Q: What does LDA give for silver sulphide (Ag2S) (space group Fm-3m, cubic)?
A: The crystallographic density Dx is 7.550 g/cm3, the average nearest-neighbor distance ⟨dNN⟩ is 2.606 Å, the cell length a is 6.019 Å and the mean distance d_avg of the 4 nearest atoms from the Ag site is 2.606 Å.
Experimentally, it has a density of 6.68 g/cm³ (I, hi-argentite, cubic, 873 K) and a = 6.269 Å (high argentite, cubic).

Task: estimate the PBE result for NiAg3 (space group Pm-3m, cubic).
Answer: crystallographic density Dx 9.903 g/cm3, average nearest-neighbor distance ⟨dNN⟩ 2.830 Å, cell length a 4.002 Å and mean distance d_avg of the 12 nearest atoms from the Ag site 2.830 Å

Task: estimate the PBEsol result for Zn6S5Te (space group P3m1, trigonal).
Answer: crystallographic density Dx 4.569 g/cm3, average nearest-neighbor distance ⟨dNN⟩ 2.343 Å, cell length a 3.868 Å, c-axis length 19.08 Å and mean distance d_avg of the 4 nearest atoms from the Zn site 2.378 Å

Task: estimate the PBE result for Ca2TiRuO6 (space group P4/mmm, tetragonal).
Answer: crystallographic density Dx 4.586 g/cm3, average nearest-neighbor distance ⟨dNN⟩ 2.092 Å, cell length a 5.540 Å, c-axis length 3.835 Å and mean distance d_avg of the 12 nearest atoms from the Ca site 2.751 Å

Task: estimate the PBE result for ZrAl (space group P4/mmm, tetragonal).
Answer: crystallographic density Dx 5.077 g/cm3, average nearest-neighbor distance ⟨dNN⟩ 2.997 Å, cell length a 3.046 Å, c-axis length 4.166 Å and mean distance d_avg of the 12 nearest atoms from the Zr site 3.013 Å
When ZrAl (Cmcm) is measured, the density is 5.022 g/cm³ (X-ray density).

Task: estimate the LDA result for CdSnN2 (space group R3m).
Answer: crystallographic density Dx 7.017 g/cm3, average nearest-neighbor distance ⟨dNN⟩ 2.072 Å, cell length a 3.493 Å, c-axis length 17.41 Å and mean distance d_avg of the 4 nearest atoms from the Cd site 2.197 Å

Q: What does PBE give for Zr2CO (space group P4/mmm, tetragonal)?
A: The crystallographic density Dx is 6.958 g/cm3 and the average nearest-neighbor distance ⟨dNN⟩ is 2.318 Å.

Q: What does r²SCAN give for wolframite indium tantalate (space group P2/c, monoclinic)?
A: The crystallographic density Dx is 8.190 g/cm3, the average nearest-neighbor distance ⟨dNN⟩ is 1.967 Å, the cell length a is 4.848 Å, the cell parameter along the b axis is 5.811 Å, the c-axis length is 5.179 Å and the interaxial angle β in the conventional cell is 91.30 °.
In experiments on it, a = 4.826, b = 5.775, c = 5.155 Å (wolframite, powder XRD, on the paper's own axes).

Task: estimate the PBEsol result for NiRh2Al5 (space group Pmm2, orthorhombic).
Answer: crystallographic density Dx 5.989 g/cm3, average nearest-neighbor distance ⟨dNN⟩ 2.498 Å, cell length a 2.913 Å, cell parameter along the b axis 3.590 Å, c-axis length 10.59 Å and mean distance d_avg of the 12 nearest atoms from the Rh site 2.697 Å

Q: What does PBEsol give for CrTa2CN2 (space group Imm2, orthorhombic)?
A: The crystallographic density Dx is 12.48 g/cm3, the average nearest-neighbor distance ⟨dNN⟩ is 2.090 Å, the cell length a is 3.061 Å, the cell parameter along the b axis is 4.300 Å, the c-axis length is 9.177 Å and the mean distance d_avg of the 6 nearest atoms from the Ta site is 2.172 Å.

Q: What does PBE give for spinel Y2CdS4 (space group Fd-3m, cubic)?
A: The crystallographic density Dx is 3.862 g/cm3, the average nearest-neighbor distance ⟨dNN⟩ is 2.633 Å, the cell length a is 11.29 Å and the mean distance d_avg of the 6 nearest atoms from the Y site is 2.741 Å.
In the lab, it shows a density of 3.94 g/cm³ (spinel, X-ray density) and a = 11.172 Å (spinel).

Task: estimate the PBEsol result for elpasolite cesium sodium yttrium chloride.
Answer: crystallographic density Dx 3.241 g/cm3, average nearest-neighbor distance ⟨dNN⟩ 2.848 Å, cell length a 10.66 Å and mean distance d_avg of the 6 nearest atoms from the Na site 2.725 Å
Measurements on Cs2NaYCl6 (Fm-3m) find a = 10.732 Å (X-ray powder diffraction).

Q: What does PBE+D3(BJ) give for beta-diindium triselenide?
A: The crystallographic density Dx is 6.256 g/cm3, the average nearest-neighbor distance ⟨dNN⟩ is 2.716 Å, the cell length a is 3.971 Å, the c-axis length is 27.21 Å and the mean distance d_avg of the 6 nearest atoms from the In site is 2.801 Å.
In the lab, it shows a = 4.05 Å (β, rhombohedral layered). In the lab, In2Se3 (P63/mmc) shows a density of 5.67 g/cm³.

Q: What does PBE give for MgZn3O4 (space group P3m1, trigonal)?
A: The crystallographic density Dx is 4.785 g/cm3, the average nearest-neighbor distance ⟨dNN⟩ is 1.999 Å, the cell length a is 3.292 Å, the c-axis length is 10.52 Å and the mean distance d_avg of the 4 nearest atoms from the Mg site is 1.990 Å.

Task: estimate the rVV10 result for B3N2Sb (space group P63/mmc, hexagonal).
Answer: crystallographic density Dx 3.500 g/cm3, average nearest-neighbor distance ⟨dNN⟩ 1.817 Å, cell length a 3.147 Å and mean distance d_avg of the 3 nearest atoms from the Sb site 1.817 Å

Task: estimate the PBEsol result for SiPb (space group F-43m).
Answer: crystallographic density Dx 6.593 g/cm3, average nearest-neighbor distance ⟨dNN⟩ 2.680 Å, cell length a 6.189 Å and minimum pair distance r_min around Pb sites 2.680 Å